1. Ag3CuCl2Br2 in R-3m: PBE0 calculated smallest direct gap 2.428 eV
2. wurtzite gallium monoarsenide in P63mc, #186: HSE06@PBE calculated smallest direct gap 1.263 eV; vs lab value: GaAs (F-43m): band gap 1.43 eV (bulk)
3. zinc metasilicate in C2/m, #12, -0.75% uniaxial strain along [010]: PW91 calculated smallest direct gap 2.801 eV
4. CsRbSnBr2Cl4 in I-4m2, #119, +4.5% shear strain between [100] and [001]: DFT (LDA) calculated smallest direct gap 1.786 eV
5. GaAl2SbAs2 in I-4m2, #119, at 6 GPa: r2SCAN+D3(BJ) calculated smallest direct gap 1.565 eV
6. ZrSSe, sheet: HSE06@PBE calculated smallest direct gap 1.582 eV
7. GeSi3 in P3m1, #156, at 0.5 GPa: TPSS calculated smallest direct gap 0.815 eV
8. Mg3ZnO4 in Imm2, #44, -1% uniaxial strain along [100]: DFT (PBEsol) calculated smallest direct gap 2.725 eV
9. aluminum orthoniobate in P-4m2, #115: HSE06@PBE calculated smallest direct gap 4.240 eV
10. ZrHfO4 in P-4m2, #115, -1% biaxial strain in the (001) plane: GW (G0W0@PBEsol) calculated smallest direct gap 6.175 eV
11. CdHfO3 in R32: HSE06@PBE calculated smallest direct gap 4.008 eV
12. GeBi2Te4 in R3m: HSE03 (remark: doubtful: the step to a band edge, which was taken from another method's bands, may not hold here) calculated smallest direct gap 0.363 eV; vs lab value: GeBi2Te4 (alloy, R-3m): band gap 0.18 eV (10 K, photon-energy-dependent ARPES)
13. WZ aluminium arsenide, on the lattice of GaAs: DFT (LDA) calculated smallest direct gap 1.760 eV; vs lab value: unstrained AlAs (zincblende, F-43m): smallest direct gap 3.14 eV (300 K, transmission)
14. In4Ga2P3As3 in Cm, #8, -1.5% biaxial strain in the (001) plane: HSE06@PBE calculated smallest direct gap 1.017 eV
15. Al2PSb in P3m1, -1% uniaxial strain along [11-20]: GW (G0W0@PBE) calculated smallest direct gap 1.028 eV
16. BST 50/50 in Pmm2, #25: r2SCAN+rVV10 calculated smallest direct gap 2.567 eV; vs lab value: BaSrTi2O6 (alloy, Pm-3m): smallest direct gap 3.96 eV (film, optical transmittance)
17. TaNbO5 in Pm, +2% uniaxial strain along [100], other dimensions held: GW (G0W0@PBE) calculated smallest direct gap 3.883 eV
18. InGa5PAs5 in Cm, #8, -1.5% biaxial strain in the (010) plane: DFT (r2SCAN) calculated smallest direct gap 0.708 eV
19. Na4MgTe2Cl2 in I4/mmm, #139, -1.5% uniaxial strain along [110]: hybrid DFT (HSE06) (remark: doubtful: the step to a band edge, which was taken from another method's bands, may not hold here) calculated smallest direct gap 1.980 eV
20. PbSi5C6 in P3m1: PBE0 calculated smallest direct gap 2.583 eV
21. AlBN2 in P3m1, #156, +1.2% uniaxial strain along [0001]: PBE0@PBE calculated smallest direct gap 7.032 eV
22. HfSnO4 in Cmmm, #65, -2.25% biaxial strain in the (001) plane, other dimensions held: DFT (LDA) calculated smallest direct gap 2.443 eV
23. TiSn3O8 in Immm, #71, -3% uniaxial strain along [100]: HSEsol calculated smallest direct gap 3.494 eV
24. Sr2FeH6 in Fm-3m, #225: GW (G0W0@PBE) calculated smallest direct gap 2.444 eV